DFT results

Task: estimate the BLYP, under hydrostatic pressure result for Mn3O4 (I41/amd).
Answer: bulk modulus 96 GPa
In the lab, it shows a bulk modulus of 137 GPa (hausmannite, powder, isothermal, K' assumed 4, diamond anvil cell XRD).

Q: What does revPBE give for vanadium (Im-3m)?
A: The C33 is 257 GPa, the C44 is 25.0 GPa and the C66 is 25.0 GPa.
Experimentally, it has a C44 of 43 GPa (bcc, single crystal, 300 K, adiabatic).

Task: estimate the r2SCAN+D3 result for vacancy-ordered double perovskite cesium tellurium bromide (Fm-3m).
Answer: volume per atom 36.3 Å³/atom
When Cs2TeBr6 (Fm-3m) is measured, the volume is 35.71 Å³/atom (diffraction).

Q: What does r2SCAN, corrected for spin-orbit coupling give for MgAgAs-type hafnium nickel tin?
A: The calculated smallest direct band-gap energy E_g,dir is 1.17 eV.

Task: estimate the LDA result for B2 TiCo (Pm-3m).
Answer: shear modulus (isotropic average) 37.4 GPa, polycrystalline Young's modulus E 106 GPa, Poisson coefficient ν in the isotropic approximation 0.417, C11 237 GPa, C12 200 GPa and C13 200 GPa
When it is measured, the shear modulus is 54 GPa, the Young's modulus is 143 GPa, the C11 is 203 GPa (rectangular parallelepiped resonance) and the C12 is 129 GPa (rectangular parallelepiped resonance).

Task: estimate the PBE result for chalcopyrite AgFeSe2 (I-42d).
Answer: cell length a 5.917 Å and c lattice constant 11.037 Å

Q: What does r2SCAN0 give for rock-salt LaP (Fm-3m) (on the r2SCAN structure)?
A: The calculated band gap E_g is 0.90 eV.

Task: estimate the RPBE result for CsCl-type ammonium chloride (P-43m).
Answer: cell length a 4.013 Å

Task: estimate the G0W0 from r2SCAN, plus r2SCAN's shift by spin-orbit coupling result for orthorhombic Sb2Se3 (Pnma) (on the r2SCAN+rVV10 structure).
Answer: calculated band gap E_g 1.37 eV
In the lab, it shows a band gap of 1.2 eV (300 K).

Q: What does rev-vdW-DF2 give for 1T-vanadium(II) chloride?
A: The cell length a is 3.479 Å and the c lattice constant is 5.866 Å.
As measured, it has a = 3.601, c = 5.835 Å (CdI2 type).

Q: What does r2SCAN give for C14 TaMn2?
A: The volume per atom is 14.2 Å³/atom.
Experiment gives it a volume of 13.26 Å³/atom (diffraction).

Q: What does MS2 give for silver niobate (Pbcm)?
A: The cell length a is 5.561 Å, the lattice parameter b is 5.630 Å and the c lattice constant is 15.541 Å.
In the lab, it shows a = 5.546, b = 5.603, c = 15.636 Å (292 K, diffraction, on the paper's own axes).